Calculated properties

La₄Au₃Ga (space group Pmm2) / PET-OMat-S (machine-learned potential) / V/N 28.0 Å^3/atom
Pb₃SeSI₂ (space group Cm), 1/1 superlattice / PBEsol / V/N 34.6 Å^3/atom
A15 Mo₃Ga / r²SCAN / V/N 15.1 Å^3/atom; vs lab value: volume 15.05 Å³/atom (45 K, diffraction)
CoNi₃Se₂S₂ (space group Cmm2), 1/1 superlattice / rVV10 / V/N 17.9 Å^3/atom
LaAu₄Ag (space group F4̄3m) / r²SCAN / V/N 20.5 Å^3/atom
AgCuAuI₂Br₂ (space group P4̄), 2/2 superlattice / WC / V/N 29.0 Å^3/atom
TiCrAu₁₀ (space group Pmmm), 1/1 superlattice / PET-OMat-S (machine-learned potential) / V/N 17.6 Å^3/atom
Mg₂YGe₂ (space group I4/mmm) / PET-OMat-S (machine-learned potential) / V/N 21.4 Å^3/atom
ordered Mo₀.₅W₀.₅CrNi (space group Imm2), 1/1 superlattice / r²SCAN / V/N 12.4 Å^3/atom
Sc₂Al (space group P6₃/mmc) / MACE-MPA-0 (machine-learned potential) / V/N 21.2 Å^3/atom
BaSrAu2As2 (space group P-6m2), 2 + 2 superlattice / PBEsol / V/N 25.5 Å^3/atom
PdPbSe (space group Pca2₁) / MACE-MPA-0 (machine-learned potential) / V/N 23.3 Å^3/atom
TiB (space group Cmcm) / PBEsol / V/N 10.4 Å^3/atom; vs lab value: TiB (Pnma): volume 10.67 Å³/atom (diffraction)
CuInTe2 (space group Pmn21) / HSE06 / V/N 30.7 Å^3/atom; vs lab value: CuInTe2 (I-42d): volume 29.33 Å³/atom (diffraction)
MoAsP (space group Pca2₁), 2/2 superlattice / PBEsol / V/N 15.5 Å^3/atom
MgPd₃Cu₂ (space group P3̄m1) / r²SCAN / V/N 13.9 Å^3/atom
CeSnO₄ (space group P4/mmm), 1/1 superlattice / optB88-vdW+U / V/N 12.7 Å^3/atom
ordered RhSn₀.₅Si₀.₅S (space group P1̄), 4/4 superlattice / r²SCAN / V/N 17.2 Å^3/atom
RhAuIn4 (space group P4/mmm) / PBEsol / V/N 21.9 Å^3/atom
δ-Pd2Al3 (space group P-3m1) / r²SCAN / V/N 15.9 Å^3/atom
ordered Mo₀.₅W₀.₅Si₀.₅Ge₁.₅ (space group Cm), 2/2 superlattice / PBEsol / V/N 14.5 Å^3/atom
W₃Pb (space group Pm3̄n) / r²SCAN / V/N 17.3 Å^3/atom
ordered NbSe₀.₅S₀.₅ (space group Pmm2), 4/4 superlattice / PBEsol / V/N 16.2 Å^3/atom
TaCo₄Cu (space group F4̄3m) / PBEsol / V/N 11.5 Å^3/atom